Relaxed structures from a DFT study of Pt on Ge's site in GeSe2 (I-42d)

They can include metastable forms and reference structures, such as a clean host or a free molecule. Learned potentials proposed many of the starting structures, and made any amorphous part.

A periodic cell (Ge15PtSe32, charge -3, net moment 1 μB), relaxed in DD-RSH-CAM:
48
Lattice="-11.5864 0 0 0 -11.5864 0 -5.7932 -5.7932 9.6418" pbc="T T T"
Ge -5.776 -5.685 0.029
Se -10.213 -10.143 1.005
Se -1.305 -1.317 1.029
Se -4.356 -9.997 1.117
Se -1.39 -7.225 1.131
Se -7.229 -7.176 1.161
Se -10.188 -4.419 1.25
Se -7.074 -1.384 1.25
Se -4.316 -4.313 1.261
Ge -11.538 -8.757 2.249
Ge -11.652 -2.796 2.288
Ge -5.842 -8.667 2.367
Ge -5.611 -2.734 2.499
Se -10.017 -13.016 3.401
Se -13.064 -10.1 3.481
Se -4.132 -12.957 3.618
Se -7.297 -10.07 3.594
Se -10.219 -7.28 3.581
Se -4.373 -7.254 3.554
Se -12.959 -4.144 3.649
Se -7.081 -4.203 3.653
Ge -2.855 -8.654 4.721
Ge -8.706 -2.851 4.723
Ge -8.716 -8.613 4.797
Ge -14.551 -14.556 5.131
Se -13.097 -7.08 5.814
Se -10.163 -4.362 5.792
Se -12.974 -12.795 5.916
Se -7.313 -13.018 6.011
Se -10.106 -10.1 6.01
Se -4.252 -10.031 6.015
Se -7.287 -7.147 5.983
Se -4.829 -4.829 6.98
Ge -14.384 -11.485 7.191
Ge -8.672 -11.527 7.222
Ge -8.759 -5.684 7.173
Ge -14.524 -6.084 7.444
Se -15.87 -12.957 8.313
Se -10.208 -7.199 8.284
Se -13.026 -16.035 8.351
Se -7.182 -10.118 8.386
Se -10.111 -12.915 8.473
Se -13.043 -10.043 8.519
Se -7.608 -15.917 8.619
Se -15.524 -7.532 8.934
Pt -5.743 -5.901 8.993
Ge -11.52 -17.334 9.585
Ge -17.333 -11.584 9.58

A periodic cell (Ge15PtSe32, charge -4), relaxed in DD-RSH-CAM with forces of up to 0.12 eV/Å left:
48
Lattice="-11.5864 0 0 0 -11.5864 0 -5.7932 -5.7932 9.6418" pbc="T T T"
Ge -11.565 -5.752 0.004
Ge -5.799 -0.059 0.018
Pt -11.604 -11.597 0.83
Se -9.987 -9.736 0.822
Se -1.652 -1.833 0.912
Se -7.204 -7.265 1.141
Se -4.396 -10.176 1.238
Se -1.376 -7.15 1.243
Se -4.37 -4.377 1.242
Se -10.208 -4.395 1.326
Se -7.192 -1.489 1.292
Ge -11.414 -8.657 2.252
Ge -11.777 -2.89 2.327
Ge -5.789 -8.669 2.423
Ge -5.794 -2.962 2.509
Se -12.835 -10.429 2.737
Se -10.395 -12.667 2.782
Se -7.301 -10.082 3.58
Se -4.29 -13.129 3.666
Se -4.418 -7.291 3.687
Se -7.191 -4.32 3.752
Se -10.304 -7.288 3.851
Se -12.853 -4.306 3.915
Ge -14.253 -8.791 4.554
Ge -8.883 -14.352 4.728
Ge -8.7 -8.682 4.87
Ge -14.467 -14.524 4.953
Se -13.082 -12.934 6.043
Se -10.044 -10.282 5.987
Se -4.252 -9.978 5.994
Se -13.227 -7.206 6.045
Se -7.209 -13.191 6.134
Se -9.995 -4.526 6.109
Se -7.266 -7.364 6.168
Se -4.33 -4.266 6.235
Ge -8.57 -11.678 7.212
Ge -14.501 -11.428 7.201
Ge -14.625 -5.899 7.431
Ge -8.588 -5.796 7.421
Se -13.007 -16.028 8.438
Se -15.835 -12.908 8.445
Se -7.217 -10.162 8.392
Se -12.955 -10.095 8.43
Se -10.096 -13.014 8.461
Se -10.152 -7.283 8.495
Se -7.097 -16.109 8.621
Se -16.012 -7.141 8.742
Ge -11.567 -11.581 9.626

A periodic cell (Ge15PtSe32, net moment 2 μB), relaxed in DD-RSH-CAM:
48
Lattice="-11.5864 0 0 0 -11.5864 0 -5.7932 -5.7932 9.6418" pbc="T T T"
Ge -5.799 -5.793 0.002
Ge -5.792 -11.584 0.052
Se -10.124 -9.954 0.93
Se -1.472 -1.594 0.968
Se -7.201 -7.253 1.217
Se -1.424 -7.212 1.188
Se -10.184 -4.375 1.185
Se -4.389 -4.346 1.216
Se -4.364 -10.167 1.282
Se -7.219 -1.429 1.267
Ge -11.531 -8.665 2.324
Ge -11.667 -2.935 2.33
Ge -5.778 -8.677 2.447
Ge -5.802 -2.903 2.44
Se -10.201 -13.078 3.512
Se -12.965 -10.109 3.536
Se -4.292 -7.259 3.606
Se -10.148 -7.237 3.609
Se -13.048 -4.365 3.619
Se -7.267 -4.319 3.623
Se -4.325 -13.105 3.654
Se -7.231 -10.059 3.69
Ge -14.403 -8.693 4.776
Ge -8.758 -2.887 4.773
Ge -8.697 -8.624 4.854
Ge -14.486 -2.963 4.857
Se -13.057 -13.079 6.037
Se -7.329 -13.047 5.988
Se -10.123 -10.108 6.018
Se -4.258 -10.128 5.971
Se -13.001 -7.25 6.012
Se -10.158 -4.33 6.008
Se -7.299 -7.169 6.095
Se -4.289 -4.419 6.108
Ge -14.472 -11.597 7.205
Ge -8.712 -11.575 7.208
Ge -14.424 -5.863 7.307
Ge -8.735 -5.713 7.298
Se -12.987 -15.957 8.446
Se -15.962 -13.012 8.365
Se -10.135 -12.999 8.438
Se -13.046 -10.176 8.439
Se -7.231 -10.156 8.371
Se -10.157 -7.2 8.457
Se -7.405 -15.898 8.669
Se -15.737 -7.26 8.683
Ge -5.804 -11.586 9.587
Pt -5.79 -5.793 9.613

A periodic cell (Ge15PtSe32, charge +2), relaxed in DD-RSH-CAM:
48
Lattice="-11.5864 0 0 0 -11.5864 0 -5.7932 -5.7932 9.6418" pbc="T T T"
Se -10.162 -10.109 1.02
Se -1.404 -1.408 1
Se -7.19 -7.284 1.221
Se -1.44 -7.258 1.195
Se -10.184 -4.361 1.207
Se -4.42 -4.315 1.188
Se -4.322 -10.222 1.272
Se -7.26 -1.321 1.258
Ge -11.607 -2.874 2.348
Ge -11.594 -8.702 2.379
Ge -5.726 -8.664 2.439
Ge -5.86 -2.913 2.404
Se -10.065 -7.319 3.525
Se -13.126 -4.272 3.503
Se -4.419 -13.07 3.632
Se -10.178 -13.019 3.567
Se -12.978 -10.163 3.608
Se -4.254 -7.255 3.612
Se -7.307 -4.327 3.598
Se -7.136 -10.098 3.687
Ge -14.413 -8.704 4.814
Ge -8.638 -8.686 4.838
Ge -8.765 -2.9 4.788
Ge -2.971 -2.916 4.824
Se -10.24 -4.354 5.944
Se -13.119 -13.067 6.019
Se -10.068 -10.159 5.998
Se -12.947 -7.258 5.999
Se -7.309 -13.173 6.104
Se -4.295 -10.065 6.064
Se -7.277 -7.146 6.064
Se -4.331 -4.459 6.056
Ge -14.498 -11.583 7.239
Ge -8.689 -11.614 7.246
Ge -14.333 -5.789 7.2
Ge -8.829 -5.765 7.183
Se -12.981 -15.883 8.422
Se -15.959 -13.016 8.42
Se -10.155 -13.021 8.437
Se -13.031 -10.176 8.433
Se -7.238 -10.167 8.42
Se -10.138 -7.242 8.467
Se -7.573 -15.929 8.73
Se -15.49 -7.161 8.847
Pt -5.769 -5.757 9.451
Ge -11.576 -17.35 9.621
Ge -11.601 -11.602 9.638
Ge -5.808 -11.593 9.631

A periodic cell (Ge15PtSe32, charge -2, net moment 2 μB), relaxed in DD-RSH-CAM with forces of up to 0.10 eV/Å left:
48
Lattice="-11.5864 0 0 0 -11.5864 0 -5.7932 -5.7932 9.6418" pbc="T T T"
Ge -5.765 -11.592 0.035
Ge -11.587 -5.806 0.021
Ge -5.788 -5.805 0.038
Se -10.164 -10.19 1.113
Se -1.429 -1.409 1.089
Se -7.208 -7.273 1.227
Se -4.365 -4.351 1.234
Se -4.37 -10.156 1.295
Se -1.377 -7.25 1.261
Se -10.218 -4.353 1.252
Se -7.175 -1.447 1.277
Ge -11.472 -8.772 2.338
Ge -11.706 -2.82 2.321
Ge -5.797 -8.709 2.475
Ge -5.769 -2.901 2.473
Se -10.137 -13.052 3.501
Se -13.012 -10.136 3.542
Se -10.144 -7.28 3.641
Se -13.011 -4.317 3.642
Se -4.329 -13.114 3.729
Se -7.249 -10.092 3.713
Se -4.334 -7.288 3.659
Se -7.235 -4.319 3.652
Ge -14.392 -8.708 4.791
Ge -8.773 -2.894 4.77
Ge -8.686 -8.63 4.888
Ge -14.47 -2.98 4.906
Se -12.959 -7.213 5.889
Se -10.197 -4.399 5.871
Se -7.338 -13.044 5.987
Se -4.25 -10.147 6
Se -13.048 -13.075 6.083
Se -10.111 -10.113 6.072
Se -7.308 -7.187 6.146
Se -4.252 -4.428 6.172
Ge -14.473 -11.603 7.25
Ge -8.695 -11.588 7.244
Ge -14.391 -5.952 7.308
Ge -8.742 -5.641 7.278
Se -12.965 -15.993 8.426
Se -15.929 -13.017 8.444
Se -7.228 -10.18 8.432
Se -10.158 -7.186 8.412
Se -10.109 -13.013 8.493
Se -13.042 -10.181 8.485
Se -7.533 -15.781 8.566
Se -15.587 -7.385 8.622
Pt -5.785 -5.799 9.219

A periodic cell (Ge15PtSe32, charge +1, net moment 3 μB), relaxed in DD-RSH-CAM:
48
Lattice="-11.5864 0 0 0 -11.5864 0 -5.7932 -5.7932 9.6418" pbc="T T T"
Ge -5.788 -11.578 0.029
Ge -5.804 -5.801 -0.001
Se -10.133 -9.909 0.89
Se -1.449 -1.618 0.915
Se -7.198 -7.266 1.215
Se -1.437 -7.221 1.185
Se -10.167 -4.372 1.185
Se -4.4 -4.341 1.206
Se -4.352 -10.189 1.28
Se -7.233 -1.403 1.251
Ge -11.648 -2.953 2.348
Ge -5.764 -8.677 2.44
Ge -11.548 -8.638 2.356
Ge -5.822 -2.908 2.422
Se -10.219 -13.064 3.532
Se -4.331 -13.103 3.623
Se -12.943 -10.124 3.559
Se -4.282 -7.266 3.61
Se -10.135 -7.229 3.615
Se -13.072 -4.363 3.6
Se -7.281 -4.316 3.618
Se -7.229 -10.065 3.669
Ge -14.406 -8.706 4.785
Ge -2.923 -2.961 4.845
Ge -8.761 -2.882 4.778
Ge -8.682 -8.629 4.852
Se -13.071 -13.088 6.026
Se -7.324 -13.072 6.021
Se -10.111 -10.11 6.015
Se -4.266 -10.125 5.993
Se -12.996 -7.263 6.024
Se -10.166 -4.331 6.004
Se -7.282 -7.157 6.086
Se -4.314 -4.436 6.09
Ge -14.475 -11.609 7.21
Ge -8.709 -11.571 7.22
Ge -14.4 -5.833 7.277
Ge -8.753 -5.732 7.274
Se -12.985 -15.934 8.437
Se -15.985 -13.02 8.367
Se -10.131 -12.999 8.44
Se -13.053 -10.185 8.438
Se -7.215 -10.147 8.378
Se -10.144 -7.216 8.463
Se -7.441 -15.906 8.718
Se -15.675 -7.221 8.766
Pt -5.78 -17.365 9.619
Ge -5.803 -11.584 9.604

A periodic cell (Ge15PtSe32, charge +2), relaxed in HSE06:
48
Lattice="-11.5864 0 0 0 -11.5864 0 -5.7932 -5.7932 9.6418" pbc="T T T"
Se -10.137 -10.037 1.005
Se -1.405 -1.49 0.977
Se -7.181 -7.28 1.201
Se -1.443 -7.266 1.177
Se -10.175 -4.384 1.207
Se -4.432 -4.294 1.161
Se -4.301 -10.233 1.261
Se -7.288 -1.284 1.251
Ge -11.579 -8.677 2.387
Ge -5.713 -8.66 2.417
Ge -11.622 -2.926 2.362
Ge -5.89 -2.909 2.382
Se -10.071 -7.272 3.542
Se -13.134 -4.33 3.528
Se -4.426 -13.079 3.609
Se -10.201 -13.034 3.552
Se -12.971 -10.157 3.593
Se -4.249 -7.239 3.592
Se -7.325 -4.334 3.579
Se -7.137 -10.084 3.667
Ge -14.415 -8.7 4.801
Ge -8.635 -8.663 4.825
Ge -8.761 -2.888 4.782
Ge -2.989 -2.942 4.806
Se -13.13 -13.079 5.988
Se -10.074 -10.139 5.979
Se -4.303 -10.073 6.035
Se -12.945 -7.262 5.991
Se -10.211 -4.332 5.976
Se -7.299 -13.122 6.055
Se -7.267 -7.136 6.058
Se -4.333 -4.467 6.076
Ge -14.514 -11.598 7.213
Ge -8.689 -11.594 7.223
Ge -14.326 -5.796 7.217
Ge -8.809 -5.765 7.21
Se -12.958 -15.862 8.393
Se -15.985 -13.032 8.393
Se -10.148 -13.016 8.416
Se -13.045 -10.181 8.398
Se -7.233 -10.148 8.407
Se -10.155 -7.249 8.455
Se -7.504 -15.952 8.734
Se -15.482 -7.173 8.862
Pt -5.744 -5.777 9.526
Ge -11.576 -17.338 9.608
Ge -11.603 -11.594 9.608
Ge -5.813 -11.592 9.616

A periodic cell (Ge15PtSe32, charge +2), relaxed in DD-RSH-CAM with forces of up to 0.12 eV/Å left:
48
Lattice="-11.5864 0 0 0 -11.5864 0 -5.7932 -5.7932 9.6418" pbc="T T T"
Se -10.159 -10.048 0.995
Se -1.38 -1.472 0.971
Se -7.185 -7.276 1.193
Se -1.446 -7.26 1.186
Se -10.17 -4.395 1.222
Se -4.428 -4.305 1.159
Se -4.322 -10.226 1.262
Se -7.276 -1.292 1.26
Ge -11.589 -8.686 2.385
Ge -5.729 -8.659 2.416
Ge -11.609 -2.918 2.358
Ge -5.878 -2.918 2.382
Se -10.191 -13.031 3.548
Se -10.079 -7.283 3.536
Se -13.129 -4.319 3.515
Se -4.415 -13.085 3.601
Se -12.978 -10.16 3.592
Se -4.259 -7.248 3.593
Se -7.314 -4.328 3.592
Se -7.152 -10.079 3.666
Ge -14.428 -8.71 4.797
Ge -8.641 -8.658 4.832
Ge -8.75 -2.877 4.784
Ge -2.985 -2.946 4.807
Se -13.129 -13.089 5.995
Se -10.075 -10.124 5.997
Se -4.304 -10.086 6.037
Se -12.957 -7.269 5.978
Se -10.202 -4.324 5.969
Se -7.299 -13.104 6.054
Se -7.273 -7.127 6.059
Se -4.331 -4.481 6.068
Ge -14.511 -11.603 7.215
Ge -8.688 -11.583 7.23
Ge -14.331 -5.813 7.215
Ge -8.809 -5.749 7.215
Se -12.973 -15.874 8.392
Se -15.978 -13.031 8.402
Se -10.144 -13.013 8.411
Se -13.04 -10.186 8.393
Se -7.226 -10.15 8.419
Se -10.155 -7.237 8.451
Se -7.525 -15.928 8.744
Se -15.448 -7.184 8.897
Pt -5.744 -5.773 9.476
Ge -11.581 -17.337 9.604
Ge -11.601 -11.598 9.605
Ge -5.809 -11.596 9.624

A periodic cell (Ge15PtSe32, charge -3, atomic moments summing to 0.7 μB), relaxed in r2SCAN+rVV10:
48
Lattice="-11.5864 0 0 0 -11.5864 0 -5.7932 -5.7932 9.6418" pbc="T T T"
Ge -5.824 -11.546 0.028
Ge -0.048 -5.748 0.025
Pt -11.501 -11.54 0.677
Se -9.866 -9.724 0.766
Se -1.492 -1.818 1.021
Se -7.332 -7.241 1.165
Se -4.458 -4.34 1.215
Se -7.294 -1.411 1.228
Se -4.42 -10.107 1.296
Se -1.383 -7.221 1.277
Se -10.174 -4.432 1.326
Ge -11.331 -8.698 2.241
Ge -5.861 -2.867 2.437
Ge -5.857 -8.592 2.464
Ge -11.703 -2.985 2.453
Se -12.625 -10.582 2.691
Se -10.198 -13.085 3.597
Se -4.384 -13.06 3.646
Se -7.345 -10.063 3.622
Se -7.267 -4.346 3.646
Se -4.49 -7.188 3.713
Se -10.29 -7.241 3.833
Se -13.045 -4.393 3.836
Ge -2.757 -8.794 4.524
Ge -8.764 -2.928 4.839
Ge -2.953 -14.488 4.915
Ge -8.726 -8.64 4.907
Se -13.157 -12.85 5.959
Se -4.407 -9.916 6.007
Se -13.22 -7.217 6.019
Se -7.313 -13.086 6.064
Se -10.157 -10.166 6.055
Se -10.12 -4.412 6.079
Se -7.268 -7.279 6.18
Se -4.385 -4.243 6.225
Ge -14.638 -11.396 7.153
Ge -8.736 -11.628 7.267
Ge -14.592 -5.867 7.365
Ge -8.62 -5.732 7.399
Se -12.985 -15.943 8.365
Se -15.957 -12.908 8.403
Se -13.07 -10.066 8.395
Se -10.21 -13.026 8.497
Se -7.336 -10.135 8.454
Se -10.156 -7.204 8.506
Se -7.191 -15.986 8.603
Se -16.036 -7.121 8.67
Ge -11.706 -11.554 9.625
